Simulation summary

Compound & Symmetry & Theory & Longitudinal velocity of sound [km/s] & Speed of sound (shear) [km/s] & θ$_D$ [K] & expt. \\
\hline
hcp Dy & P63/mmc & RPBE & 3.02 & 1.80 & 184 & longitudinal speed of sound = 3.07 km/s, transverse speed of sound = 1720 m/s, Debye temperature = 157 K (approximate value) \\
sodium iodide (NaI) & Fm-3m, cubic & revPBE+D3 & 2.96 & 1.69 & 173 & longitudinal speed of sound = 2.731 km/s (NaCl structure, polycrystal, derived from elastic constants and density, VRH average), transverse speed of sound = 1.518 km/s (NaCl structure, polycrystal, derived from elastic constants and density, VRH average), Debye temperature = 165 K (calorimetric) \\
lanthanum tritelluride (LaTe$_3$) & Cmcm, orthorhombic & vdW-DF3-opt2 & 3.28 & 1.85 & 185 & Debye temperature = 180.4 K (single crystal, calorimetric, relaxation calorimetry) \\
face-centered cubic aluminum & - & r²SCAN+rVV10 & 7.37 & 3.96 & 523 & longitudinal speed of sound = 6.4 km/s (isotropic material), transverse speed of sound = 3.1 km/s (273 K), Debye temperature = 420 K (fcc, approximate) \\
α-titanium & - & vdW-DF-cx & 6.20 & 3.17 & 412 & longitudinal speed of sound = 6070 m/s (298 K), transverse speed of sound = 3.165 km/s (polycrystal, 298 K, ultrasonic), Debye temperature = 420 K (compiled low-temperature limit) \\
fcc calcium & - & RPBE & 4.25 & 2.35 & 213 & longitudinal speed of sound = 4.39 km/s, transverse speed of sound = 2210 m/s (α (Cu type, fcc)), Debye temperature = 230 K (fcc, low-temperature value) \\
Nd$_3$Ni$_{13}$B$_2$ & P6/mmm, hexagonal & vdW-DF2 & 4.92 & 2.55 & 349 & Debye temperature = 285.9 K (calorimetric) \\
tetradymite-type Sb2Te2Se & R-3m & rev-vdW-DF2 & 3.18 & 1.87 & 190 & - \\